Simulation summary

Within rVV10, tetragonal Cd₃Se₃SnTe (P4mm) is found to have a ρ_calc of 6.428 g/cc, a mean nearest-neighbour distance of 2.873 Å, a length of lattice vector a of 4.217 Å, a unit cell dimension c of 11.92 Å and a mean Cd-site bond distance (CN = 3) of 2.935 Å. Within DFT-r2SCAN, hexagonal CaLiPb (P-6m2) is found to have a ρ_calc of 5.454 g/cc, a mean nearest-neighbour distance of 3.006 Å, a length of lattice vector a of 4.945 Å, a unit cell dimension c of 10.97 Å and a mean Pb-site bond distance (CN = 3) of 2.882 Å. Measurements on it find a = 4.933, c = 10.99 Å (293 K, diffraction).